Calculated properties

V3Sn [Pm-3n] | r2SCAN meta-GGA | electronic DOS at the Fermi energy 0.18 per eV per atom
AgF2 [Immm] | HSE06 hybrid DFT | theoretical energy band gap 2.69 eV [measured: AgF2 (alpha-AgF2, Pbca): band gap = 2.2 eV (ceramic, spectroscopic ellipsometry)]
HgGaAlSe4 [I-4] | HSE06 hybrid DFT | theoretical smallest direct gap 2.07 eV | theoretical E_gap with SO coupling 1.93 eV | theoretical direct band gap with SOC 1.93 eV
Pd6CuBi [P4/mmm] | r2SCAN meta-GGA | occupation n_6p per Bi atom 2.9 | occupied Bi 6p band center relative to the Fermi level -4.48 eV
CaCu(SeO3)2 (calcium copper selenite) [C2/c] | r2SCAN+U | occupation n_3d per Cu atom 9.2 | centroid of the occupied Cu 3d PDOS (E_VBM = 0) -3.47 eV | occupation n_4p per Se atom 2.1 | centroid of the occupied Se 4p PDOS (E_VBM = 0) -4.83 eV | occupation n_2p per O atom 5.0 | centroid of the occupied O 2p PDOS (E_VBM = 0) -2.67 eV
Li2CuPuCl8 [P-1] | r2SCAN+U+rVV10 | NN Cu–Cl separation 2.30 Å | NN Li–Cl separation 2.45 Å | NN Pu–Cl separation 2.57 Å
MnFeNiSi [F-43m] | r2SCAN + SOC | spin magnetisation 1.31 T
Ca4IrSn8 [Pmm2] | r2SCAN meta-GGA | electronic DOS at the Fermi energy 0.51 per eV per atom
Y2AgAu4Al3 [P-4m2] | r2SCAN meta-GGA | NN Au–Al separation 2.43 Å | NN Ag–Au separation 2.69 Å | NN Y–Au separation 3.22 Å
Sr3Rh4Ge4 [I-43m] | r2SCAN meta-GGA | electronic DOS at the Fermi energy 0.42 per eV per atom
BaCa2(AsO4)2 [R-3] | r2SCAN meta-GGA | me* 0.47 m_e
NaNpN2 [C2/m] | r2SCAN meta-GGA | NN Np–N separation 1.98 Å | NN Na–N separation 2.60 Å